{"compound": "Sc₄Ir₃Ga", "space_group": "P4/mmm", "method": "DFT-r2SCAN", "volume [Å³ per atom]": 17.0}
{"compound": "TaIrGa", "space_group": "P6̄2m", "method": "DFT-r2SCAN", "volume [Å³ per atom]": 15.4}
{"compound": "Ba₆Sn₂F", "space_group": "P2₁/c", "method": "DFT-r2SCAN", "volume [Å³ per atom]": 43.5}
{"compound": "BaZn(SeO₃)₂", "space_group": "P2₁/c", "method": "DFT-r2SCAN", "volume [Å³ per atom]": 16.4}
{"compound": "KLa₂PtO₅", "space_group": "P4/mbm", "method": "DFT-r2SCAN", "volume [Å³ per atom]": 15.8}
{"compound": "L12 MgAg3", "space_group": "Pm-3m", "experimental value": "volume 17.34 Å³/atom (diffraction)", "method": "DFT-r2SCAN", "volume [Å³ per atom]": 17.5}
{"compound": "C₆H₁₀N₂Na₂O₁₀S₂Zn", "space_group": "P2₁/c", "experimental value": "volume 10.51 Å³/atom (296 K, diffraction)", "method": "r²SCAN+rVV10", "volume [Å³ per atom]": 10.1}
{"compound": "Pb₅TeO₈", "space_group": "P2₁/c", "method": "DFT-r2SCAN", "volume [Å³ per atom]": 17.4}
{"compound": "Cs₃Eu₂I₂Br₅", "space_group": "I4/mmm", "method": "r²SCAN+rVV10", "volume [Å³ per atom]": 43.5}
{"compound": "BiMn7O12", "space_group": "C2/m", "method": "r²SCAN+U", "volume [Å³ per atom]": 10.4}
{"compound": "TiAgZn₂", "space_group": "P4/mmm", "method": "DFT-r2SCAN", "volume [Å³ per atom]": 15.5}
{"compound": "Zr₃Pd₃Al₂", "space_group": "P6₃/mcm", "method": "DFT-r2SCAN", "volume [Å³ per atom]": 17.9}
{"compound": "BaRhSi₂", "space_group": "Cmcm", "method": "DFT-r2SCAN", "volume [Å³ per atom]": 21.7}
{"compound": "Na₄Ac₃SbS₈", "space_group": "R3̄m", "method": "r²SCAN+rVV10", "volume [Å³ per atom]": 25.8}
{"compound": "Au5In3", "space_group": "Cmmm", "method": "DFT-r2SCAN", "volume [Å³ per atom]": 19.3}
{"compound": "Ba₂GaSbAs", "space_group": "P2₁/m", "method": "r²SCAN+rVV10", "volume [Å³ per atom]": 34.5}